Q: What does LDA give for a freestanding sheet of ZrAsBr (+1.2% uniaxial strain in its plane, at right angles to a shortest lattice vector) (remark: doubtful)?
A: The ionization energy is 5.3 eV.

Q: What does PBEsol give for Ag2MnSnS4 in I-42m?
A: The magnetic moment is 0.6 μB per atom.

Q: What does PBE give for gallium aluminum selenide (GaAlSe3) in Cm, No. 8?
A: The electron effective mass is 0.19 electron masses.

Task: estimate the rev-vdW-DF2 result for AlB5P6 in Amm2, No. 38.
Answer: lattice constant a 7.032 Å, lattice constant b 3.296 Å, lattice constant c 17.56 Å, density 2.178 g/cm³ and mean distance to the nearest neighbour 1.890 Å

Q: What does MACE-MPA-0 (machine-learned potential) give for Ti12In2TlSn intermetallic in P-6m2, No. 187?
A: The volume is 18 Å³ per atom.

Q: What does HSE06@PBE give for senarmontite (antimony sesquioxide)?
A: The computed band gap is 4.0 eV.
When it is measured, the band gap is 4.2 eV (senarmontite).

Task: estimate the rev-vdW-DF2 result for Hf2SeSCl4 in P4/mmm, No. 123.
Answer: volume 31 Å³ per atom

Task: estimate the AM05 result for CuBiTe2 in R3m.
Answer: density of states within about 0.2 eV of the Fermi level 0.278 states/eV per atom

Task: estimate the AM05+U result for hafnium tin sulfide (HfSnS4) in Pc, No. 7.
Answer: electron effective mass 0.55 electron masses

Task: estimate the PBEsol result for ordered In0.4Ga0.2Al0.4N in R3m, No. 160.
Answer: volume 13 Å³ per atom

Q: What does PET-OMat-S (machine-learned potential) give for CaGa2 in Fd-3m?
A: The lowest optical phonon at the zone centre (negative if imaginary) is 91.47 cm⁻¹.

Task: estimate the CHGNet 0.3.0 (machine-learned potential) result for Al2PAs in P3m1 (-1% biaxial strain in the (0001) plane).
Answer: volume 22 Å³ per atom

Q: What does r2SCAN give for cubic perovskite calcium titanium trioxide?
A: The shear modulus (Hill average) is 116.4 GPa, the Young's modulus (Hill average) is 291.3 GPa, the elastic constant C11 is 372.7 GPa, the elastic constant C12 is 105.9 GPa and the elastic constant C44 is 106.3 GPa.
In the lab, CaTiO3 (Pnma) shows a shear modulus of 105.5 GPa (polycrystal, pulse-echo ultrasonics).

Task: estimate the PBE+D3(BJ) result for TaNb2Se6 in C2/m (+1.5% biaxial strain in the (001) plane).
Answer: longest distance from Nb to its first shell of neighbours 2.684 Å and strain normal to the (001) plane -0.781 %

Task: estimate the PBE result for TiTaRuCu in F-43m (at 2 GPa).
Answer: volume 15 Å³ per atom

Task: estimate the MACE-MPA-0 (machine-learned potential) result for ordered Al0.125Ga0.875P0.125As0.875 in Cm, No. 8.
Answer: bulk modulus 72 GPa